First-principles data

- BiScSb₂S₆ in R3m, No. 160: r2SCAN+D3(BJ) cell volume per atom 24.0 Å³ per atom
- Ba₃In₂As₂P₂ in C2, No. 5: r2SCAN+D4 cell volume per atom 31.2 Å³ per atom
- CsKBrI in R3m, No. 160, under uniaxial strain of +2% in the [0001] direction: PET-OMat-S (machine-learned potential) cell volume per atom 48.6 Å³ per atom
- ZnHgTe₂ in P3m1, No. 156, (11-20) plane strained biaxially by -3%: DFT (r2SCAN) cell volume per atom 31.0 Å³ per atom
- Zn₃CdTe₄ in Amm2, No. 38: DFT (r2SCAN) cell volume per atom 31.8 Å³ per atom
- CaZnAsH in R-3m, No. 166: DFT (PBEsol) cell volume per atom 17.3 Å³ per atom
- Ti₅GaAl₄ in P4/mmm, No. 123: DFT (r2SCAN) cell volume per atom 15.9 Å³ per atom
- RbSiH₂ in C2, No. 5: PET-OMAD-S (machine-learned potential) cell volume per atom 23.3 Å³ per atom
- FePtPdCu in F222: DFT (PBEsol) cell volume per atom 13.3 Å³ per atom
- Au2CdSiTe4 in I-42m: BEEF-vdW cell volume per atom 32.7 Å³ per atom
- Cu₂Al₂Te₃Se in C2, No. 5: DFT (r2SCAN) cell volume per atom 25.9 Å³ per atom
- PbGe₅C₂ in Pmm2, No. 25: DFT (PBEsol) cell volume per atom 18.6 Å³ per atom
- cadmium(II) selenide in P4₂/mnm, No. 136: optB88-vdW cell volume per atom 31.2 Å³ per atom; vs expt.: CdSe (P63mc): volume 28.05 Å³/atom (diffraction)
- LiYSe₂ in I4₁/amd, No. 141: DFT (r2SCAN) cell volume per atom 23.3 Å³ per atom
- lithium aluminum disulfide in P-3m1, No. 164: SCAN+rVV10 cell volume per atom 15.6 Å³ per atom
- magnesium carbodiimide in R-3m, No. 166, (0001) plane strained biaxially by +2%: DFT (LDA) cell volume per atom 11.0 Å³ per atom
- Y₂PtZn in P4/mmm, No. 123: MACE-MPA-0 (machine-learned potential) cell volume per atom 22.1 Å³ per atom
- Sc₄InN₅ in Immm, No. 71: DFT (r2SCAN) cell volume per atom 11.7 Å³ per atom
- Nb₃Pd in Cmmm, No. 65: DFT (PBEsol) cell volume per atom 16.7 Å³ per atom
- PbSi₂ in P2/m, No. 10: PET-MAD-S 1.6 (machine-learned potential) cell volume per atom 26.2 Å³ per atom
- InAl₃P₄ in P3m1, No. 156: DFT (r2SCAN) cell volume per atom 21.8 Å³ per atom
- GeBi₂Se₄ in R-3m, No. 166, external pressure of 0.5 GPa: optB86b-vdW cell volume per atom 26.7 Å³ per atom
- YbNi₄Cd in F-43m, No. 216, (111) plane strained biaxially by -3%: SevenNet-0 (machine-learned potential) cell volume per atom 13.5 Å³ per atom
- SrZrN₂ in R-3m, No. 166: PET-MAD-S 1.6 (machine-learned potential) cell volume per atom 14.5 Å³ per atom